Sc₄FeAl₃ (space group P4/mmm, tetragonal) | r2SCAN meta-GGA | formation energy: -0.36 eV per atom
VCoAs (space group Pnma, orthorhombic) | r2SCAN meta-GGA | formation energy: -0.44 eV per atom
Hf₅TaC₄ (space group C2/m, monoclinic) | r2SCAN meta-GGA | formation energy: -0.82 eV per atom
GaTa4Se8 (space group F-43m) | r2SCAN meta-GGA | formation energy: -0.88 eV per atom
Cu₂HgSiTe₃S (space group Cm, monoclinic) | HSE06 hybrid DFT | formation energy: -0.29 eV per atom
ZnAlON (space group Pmc2₁, orthorhombic) | r2SCAN+rVV10 | formation energy: -1.74 eV per atom
CuIn₄ (space group Im3̄m, cubic) | r2SCAN+rVV10 | formation energy: 0.04 eV per atom
Cu₂Mg(PO₄)₂ (space group P1, triclinic) | r2SCAN+U+rVV10 | formation energy: -2.15 eV per atom
BaCo₂N₂ (space group I4/mcm, tetragonal) | r2SCAN+rVV10 | formation energy: -0.40 eV per atom
Sc₁₁Cu₄Al₉ (space group Cmmm, orthorhombic) | r2SCAN meta-GGA | formation energy: -0.46 eV per atom
PdSn (space group P6₃/mmc, hexagonal) | r2SCAN meta-GGA | formation energy: -0.49 eV per atom
Hf₃O₃N₂ (space group Cmcm, orthorhombic) | r2SCAN meta-GGA | formation energy: -2.96 eV per atom
WRu₄Ga₃ (space group R3̄m, rhombohedral) | rev-vdW-DF2 | formation energy: -0.25 eV per atom
Ca₂Pt₂In (space group C2/c, monoclinic) | r2SCAN meta-GGA | formation energy: -0.99 eV per atom
Ba₂GdWO₆ (space group Fm3̄m, cubic) | r2SCAN meta-GGA | formation energy: -3.08 eV per atom
Sr₂TaN₃ (space group C2/c, monoclinic) | r2SCAN meta-GGA | formation energy: -1.36 eV per atom
CsCl-type YIr | r2SCAN meta-GGA | formation energy: -0.86 eV per atom [lab value: formation enthalpy -132 kJ/mol (powder, direct synthesis calorimetry at 1473 K)]
CaGaSn (space group P6₃/mmc, hexagonal) | r2SCAN meta-GGA | formation energy: -0.60 eV per atom
As₂S₃O₁₂ (space group P2₁/c, monoclinic) | HSE06+D3 | formation energy: -1.23 eV per atom
La₂BC (space group C2/m, monoclinic) | r2SCAN meta-GGA | formation energy: -0.41 eV per atom
Ag₂HgSiO₄ (space group Fmm2, orthorhombic) | r2SCAN meta-GGA | formation energy: -1.22 eV per atom
CuHg₂GaS₄ (space group I4̄, tetragonal) | HSE06 hybrid DFT | formation energy: -0.48 eV per atom
SrRhBi (space group Pnma, orthorhombic) | r2SCAN meta-GGA | formation energy: -0.61 eV per atom
Ba₄RhO₆ (space group I4/mmm, tetragonal) | r2SCAN meta-GGA | formation energy: -2.37 eV per atom
NaIn2As2 (space group C2/m) | r2SCAN+rVV10 | formation energy: -0.33 eV per atom
DyMoO₄Br (space group P1̄, triclinic) | r2SCAN meta-GGA | formation energy: -2.65 eV per atom
Cu2Al2TeSe3 (space group C2) | r2SCAN+rVV10 | formation energy: -0.64 eV per atom
AgAsSe₂ (space group R3̄m, rhombohedral) | rev-vdW-DF2 | formation energy: -0.08 eV per atom [lab value: AgAsSe2 (phase not stated): formation enthalpy -54.4 kJ/mol (298 K, EMF)]
Y₃Si₂ (space group P4/mbm, tetragonal) | r2SCAN meta-GGA | formation energy: -0.78 eV per atom
ZrTi₂N₄ (space group Cmcm, orthorhombic) | HSE06 hybrid DFT | formation energy: -1.61 eV per atom
ZrTa₃C₄ (space group Cmmm, orthorhombic) | r2SCAN meta-GGA | formation energy: -0.79 eV per atom
ScTa₂Al₄ (space group I4/mmm, tetragonal) | r2SCAN meta-GGA | formation energy: -0.39 eV per atom